Formula & Space group & System & measured & Method & Remark & Result \\
\hline
Sc$_{2}$SbTe & No. 123 & - & - & OFR2 & - & density of electronic states g(E) within roughly 0.2 eV on either side of the Fermi level 0.497 states/eV per atom; Fermi-surface average of v$_{F}$ 5.334 10⁵ m/s \\
SnNi$_{2}$Au$_{2}$Sb & No. 107 & - & - & SOGGA11 & - & atomic volume 18 A^3/atom \\
Zn$_{2}$BeS$_{2}$Te & No. 44 & - & - & r2SCAN & - & lowest zone-center optical phonon frequency (negative if imaginary) 77.48 cm⁻¹; direction-averaged lattice contribution to the thermal conductivity at room temperature 17.16 W/m-K; mean phonon thermal conductivity κ$_{ph}$ at room temperature, excluding phonon-isotope scattering 18.15 W/m-K \\
Ir$_{5}$Cr & No. 189 & - & - & PBEsol+DMFT & - & largest screened d-shell local moment in the paramagnetic phase 0.280 Bohr magnetons; maximum short-time (τ = 0) d-shell moment 2.061 Bohr magnetons; mass enhancement m*/m 1.086 \\
ordered Sn$_{0.2}$Si$_{0.8}$C & No. 82 & - & - & PBEsol & - & C$_{13}$ 129.8 GPa; C$_{33}$ 350.5 GPa; C$_{44}$ 207.1 GPa; Poisson's ratio (Hill) 0.188; Vickers hardness (empirical model) 24.10 GPa; speed of sound (longitudinal, polycrystalline) 9.835 km s⁻¹ \\
RuScBa$_{2}$O$_{6}$ & No. 225 & - & - & HSE06 & not the ground state & atomic volume 13 A^3/atom \\
La$_{2}$SrO$_{4}$ & No. 12 & - & - & r²SCAN+D3(BJ) & without LO-TO splitting & ω$_{max}$(Γ) 580 cm⁻¹ \\
VTiSi$_{2}$C$_{4}$ & No. 6 & - & - & PET-MAD-S 1.6 (machine-learned potential) & - & polycrystalline shear wave velocity 5.171 km s⁻¹; Debye temperature Θ$_{D}$ from the average sound velocity 765.8 K \\
Al$_{3}$BN$_{3}$P & No. 156 & - & - & rSCAN & - & atomic volume 11 A^3/atom \\
NaH$_{4}$WNS$_{4}$ & No. 82 & - & - & optPBE-vdW & - & calculated lowest direct band-gap energy E$_{dir}$ 1.811 eV \\
Cu$_{3}$TiS$_{4}$ & No. 121 & - & - & r2SCAN & - & atomic volume 18 A^3/atom \\
hexagonal zinc telluride & No. 186 & +3% (11$\bar{2}$0) biaxial strain & unstrained ZnTe (F-43m): highest zone-centre phonon = 176.8 cm⁻¹ (inelastic neutron scattering at room temperature) & r2SCAN & without LO-TO splitting & ω$_{max}$(Γ) 169 cm⁻¹ \\
titanium nitride & No. 187 & - & - & LDA & - & density of electronic states g(E) within roughly 0.2 eV on either side of the Fermi level 0.959 states/eV per atom; Fermi-surface average of v$_{F}$ 2.321 10⁵ m/s; spin polarization near E$_{F}$ 4.11 %; maximum site-projected spin moment 0.108 Bohr magnetons \\
Rb2YH5 & I4mm & - & - & r2SCAN & doubtful: it relaxed to a cell whose proportions differ from the given one's by over 8%; without LO-TO splitting & ω$_{max}$(Γ) 1353 cm⁻¹ \\
ScNb2Zn6 & P6/mmm & - & - & PET-OMat-S (machine-learned potential) & - & C$_{44}$ 62.69 GPa; Poisson's ratio (Hill) 0.268; speed of sound (longitudinal, polycrystalline) 5.146 km s⁻¹; polycrystalline shear wave velocity 2.899 km s⁻¹; Debye temperature Θ$_{D}$ from the average sound velocity 379.4 K \\
RuSi & Immm & - & RuSi (phase not stated): formation enthalpy = -84.5 kJ/mol (298 K) & r2SCAN & - & formation enthalpy -0.6 eV atom⁻¹ \\
ordered Mg$_{0.25}$Cd$_{0.5}$Hg$_{0.25}$Te & No. 121 & - & - & r2SCAN & - & lowest zone-center optical phonon frequency (negative if imaginary) 29.59 cm⁻¹; direction-averaged lattice contribution to the thermal conductivity at room temperature 1.774 W/m-K; lattice thermal conductivity κ$_{⊥}$ (normal to c) at room temperature 1.819 W/m-K; κ$_{L}$,c(300 K) 1.685 W/m-K; mean phonon thermal conductivity κ$_{ph}$ at room temperature, excluding phonon-isotope scattering 1.784 W/m-K \\
GaCo$_{3}$Sc$_{2}$ & No. 166 & uniaxial strain ∥ [1$\bar{1}$00]: -0.5% & - & TASK & - & density of electronic states g(E) within roughly 0.2 eV on either side of the Fermi level 1.139 states/eV per atom \\
Be$_{4}$SeO$_{3}$ & No. 215 & - & - & PBEsol & - & polycrystalline shear wave velocity 5.243 km s⁻¹; Debye temperature Θ$_{D}$ from the average sound velocity 826.8 K \\
HgPbSe$_{2}$ & No. 160 & - & - & r²SCAN+rVV10 & - & calculated lowest direct band-gap energy E$_{dir}$ 0.880 eV \\
Mg$_{2}$CaSb$_{2}$ & No. 164 & - & volume = 28.51 Å³/atom (diffraction) & r2SCAN & - & atomic volume 29 A^3/atom \\
ordered In$_{0.75}$Al$_{0.25}$As$_{0.5}$Sb$_{0.25}$P$_{0.25}$ & No. 8 & - & - & LDA & - & highest phonon frequency at q = 0 for the cell used in the calculation 368.2 cm⁻¹ \\
Y2GeS & R-3m & - & - & TPSS & - & calculated band gap 0.0 eV \\
PdAgO$_{2}$ & No. 47 & - & - & PET-OMAD-S (machine-learned potential) & - & lowest zone-center optical phonon frequency (negative if imaginary) 106.3 cm⁻¹ \\